Calculated properties

Measurements on Mg2SiO4 (Pnma) find a volume of 10.34 Å³/atom (296 K, diffraction). When α-Mg2SiO4 is calculated with r²SCAN, at 300 K with vibrations, the r2SCAN volume at room temperature including vibrational effects is 10.47 Å³ per atom. We ran r²SCAN, at 300 K with vibrations on La2Cu2Al [C2/c] and found that its r2SCAN volume at room temperature including vibrational effects is 22.83 Å³ per atom. When ScNi3Si2 [C2/m] is calculated with r²SCAN, at 300 K with vibrations, the r2SCAN volume at room temperature including vibrational effects is 13.14 Å³ per atom. When GdAgSn [P63mc] is calculated with r²SCAN, at 300 K with vibrations, the r2SCAN volume at room temperature including vibrational effects is 24.51 Å³ per atom.